DFT results

We ran vdW-DF-cx on InBN$_2$ (Cm) (+3% uniaxial strain parallel to [010]) and found that its theoretical band gap is 0.27 eV.
We ran HSE06@PBE on ordered Sn$_{0.5}$Si$_{0.5}$O$_2$ (C2) and found that its theoretical band gap is 4.13 eV.
When NbN (I41md) is calculated with r2SCAN, the theoretical band gap is 0.48 eV. In experiments on NbN (Fm-3m), the band gap is 0 eV (a metal, no gap).
We ran revTPSS on KMgBi (P4/nmm) and found that its theoretical band gap is 0.55 eV. In experiments on it, the band gap is 0.02 eV (single crystal, 5.2 K, scanning tunnelling spectroscopy).
When a sheet of MoSe2 (on the lattice of MoS2) is calculated with PW91, the theoretical band gap is 1.41 eV.
We ran PBE on NiNbS$_4$ (P$\bar{6}$m2) ((0001)-plane biaxial strain: +1.2%) and found that its theoretical band gap is 0.00 eV.
When Hg₂AsBr (R3m) (on the lattice of Hg2AsI) is calculated with r2SCAN+rVV10, the theoretical band gap is 0.00 eV.
When Sn7Se6Te (C2/m) is calculated with PBEsol, the theoretical band gap is 0.00 eV.
When hexagonal K$_3$Sb (3 GPa) is calculated with HSE06, the theoretical band gap is 1.27 eV. In experiments on K3Sb (α, P63/mmc) at ambient pressure, the band gap is 1.1 eV.
We ran PBEsol on K$_2$Pb$_2$PSb (P3m1) and found that its theoretical band gap is 0.28 eV.
We ran PBEsol on Sr2TeSeO6 (Pm) and found that its theoretical band gap is 2.61 eV.
We ran PW91 on Ru$_2$Rh (C2/c) and found that its theoretical band gap is 0.00 eV.
We ran GW (G0W0 from PBE) on LaAlH6 (R-3m) (+1% biaxial strain in the (0001) plane, other dimensions held) and found that its theoretical band gap is 3.71 eV.
When a 2D sheet of PtS$_2$ is calculated with PBE, the theoretical band gap is 1.75 eV.
When Al$_4$PAs$_2$Sb (Pmm2) (+3% (001) biaxial strain, out-of-plane dimension fixed) is calculated with HSE06@PBE, the theoretical band gap is 1.48 eV.
We ran PBE on rhombohedral KNbO$_3$ (R3m) (+2% (0001) biaxial strain, out-of-plane dimension fixed) and found that its theoretical band gap is 2.79 eV.